Computed values

Q: What does HSE06 give for Hf substituting for Ti (5-fold site) in Ti3SiO8 [Cm] (1 in 9)?
A: The lattice constant a is 11.93 Å, the lattice constant b is 3.672 Å, the lattice constant c is 6.460 Å, the mean distance from the doped site to its 5 nearest neighbours is 2.003 Å and the change in volume per atom is 2.333 %.

Task: estimate the SevenNet-0+D3(BJ) (machine-learned potential) result for monoclinic Sc$_{2}$BiSbSe$_{6}$ [No. 8].
Answer: shear modulus (Hill average) 16.92 GPa, Young's modulus (Hill average) 44.54 GPa, highest zone-centre vibration of the computed cell 248.4 cm⁻¹ and Poisson's ratio (Hill average) 0.316

Q: What does HSE06 give for a neutral magnesium antisite on the rhodium site ($\mathrm{Mg_{Rh}}$) in hexagonal Mg$_{3}$Rh$_{2}$NiIn$_{3}$ [No. 189] (27 atoms/cell)?
A: The density of states within about 0.4 eV of the Fermi level is 0.358 states/eV per atom.

Measurements on undoped CsCdCl3 (P63/mmc) find an optical gap of 4.75 eV (optical absorption).
Task: estimate the PBEsol result for neutral hydrogen in an interstitial position ($\mathrm{H_{i}}$) in cubic CsCdCl$_{3}$ [No. 221] (35 atoms/cell).
Answer: calculated widest gap near the Fermi level 1.773 eV and calculated gap between filled and empty levels 0.000 eV

Q: What does PET-MAD-S 1.6 (machine-learned potential) give for VMo2 [C2/m]?
A: The shear modulus (Hill average) is 87.36 GPa, the Young's modulus (Hill average) is 227.0 GPa, the Poisson's ratio (Hill average) is 0.299, the longitudinal speed of sound in a polycrystal is 5.809 km/s, the transverse speed of sound in a polycrystal is 3.110 km/s and the elastic Debye temperature is 420.4 K.

Task: estimate the PET-MAD-S 1.6 (machine-learned potential) result for a (100)-oriented surface of tetragonal BaPtGa$_{3}$ [No. 107] (13.4-Å-thick slab).
Answer: surface energy 0.8 J/m²

Task: estimate the SOGGA result for a (010)-oriented surface of monoclinic In$_{5}$Se [No. 8] (5.8-Å-thick slab).
Answer: work function 4.0 eV

Q: What does PET-MAD-S 1.6 (machine-learned potential) give for Cd5STe3Se [Cm]?
A: The shear modulus (Hill average) is 24.83 GPa, the Young's modulus (Hill average) is 63.80 GPa, the highest zone-centre vibration of the computed cell is 199.3 cm⁻¹, the Poisson's ratio (Hill average) is 0.285, the longitudinal speed of sound in a polycrystal is 3.472 km/s and the transverse speed of sound in a polycrystal is 1.905 km/s.

Q: What does PBE0 give for M'-type GdTaO$_{4}$?
A: The calculated widest gap near the Fermi level is 6.489 eV, the calculated gap between filled and empty levels is 6.489 eV and the largest spin moment on one atom is 6.843 μB.

Task: estimate the r2SCAN result for germanium at the gallium position ($\mathrm{Ge_{Ga}}$) in Mo$_{2}$GaC MAX phase (site fraction 1/8).
Answer: density of states within about 0.4 eV of the Fermi level 0.546 states/eV per atom

Q: What does r2SCAN give for the (11-20) surface of UCu2As2 [P-3m1] (4.0 Å film)?
A: The net moment is 0.5 μB per atom.

Q: What does LDA give for indium at the calcium position ($\mathrm{In_{Ca}}$) in tetragonal CaB$_{2}$C$_{2}$ [No. 140] (site fraction 1/8) (remark: doubtful: it includes the strain energy of another functional's geometry)?
A: The substitution energy is 4.6 eV.

Task: estimate the r2SCAN+D3(BJ) result for an isolated sheet of trigonal Nb$_{3}$TeI$_{7}$ [No. 156] (N = 2 layers).
Answer: mean distance to the nearest neighbour 2.813 Å, height between the outermost atoms 10.93 Å and mean spacing of the layers 6.992 Å

Q: What does MACE-MPA-0 (machine-learned potential) give for orthorhombic In$_{2}$AlNP$_{2}$ [No. 44]?
A: The lowest optical phonon at the zone centre (negative if imaginary) is 52.70 cm⁻¹.

Q: What does HLE16 give for chlorine at the selenium position ($\mathrm{Cl_{Se}}$) (site 5 of 6) in trigonal Ga$_{7}$AlTe$_{2}$Se$_{6}$ [No. 156] (site fraction 1/18) (remark: doubtful)?
A: The net spin moment of the cell is 0.278 μB and the largest spin moment on one atom is 0.033 μB.

Task: estimate the r2SCAN result for ScInTe3 [Cmc21].
Answer: hole mass (harmonic mean over directions) 0.407 m_e

Q: What does r2SCAN+D3(BJ) give for an isolated sheet of rhombohedral CuO$_{2}$ [No. 166] (N = 2 layers)?
A: The mean distance to the nearest neighbour is 1.915 Å, the height between the outermost atoms is 5.830 Å and the mean spacing of the layers is 3.961 Å.

Q: What does PBEsol give for the (11-20) surface of InGa2N2As [P3m1] (5.3 Å film)?
A: The surface energy is 0.8 J/m².

Task: estimate the vdW-DF-cx result for the (11-20) surface of CaIrGaAl [R3m] (8.5 Å film).
Answer: calculated band gap 0.0 eV

Task: estimate the PET-MAD-S 1.6 (machine-learned potential) result for monoclinic YSc$_{3}$Al$_{2}$N$_{6}$ [No. 6].
Answer: bulk modulus 142 GPa

Q: What does HSE06 give for the (11-20) surface of CaAg2Se2 [P-3m1] (4.3 Å film)?
A: The electron affinity is 3.2 eV.

Q: What does GAM give for a (11$\bar{2}$0)-oriented surface of hexagonal La$_{2}$Ni$_{2}$AsP [No. 187] (8.1-Å-thick slab)?
A: The electron affinity is 3.1 eV.

Task: estimate the r2SCAN result for tin at the indium position ($\mathrm{Sn_{In}}$) in monoclinic InGa$_{2}$AlSb$_{4}$ [No. 5] (site fraction 1/6).
Answer: lattice constant a 8.866 Å, lattice constant b 12.55 Å, lattice constant c 4.422 Å, mean distance from the doped site to its 4 nearest neighbours 2.820 Å and change in volume per atom 0.770 %

Task: estimate the PET-MAD-S 1.6+D3(BJ) (machine-learned potential) result for a sheet of RhSbSe4 [C2/m] (1 layer).
Answer: cleavage energy 0.4 J/m²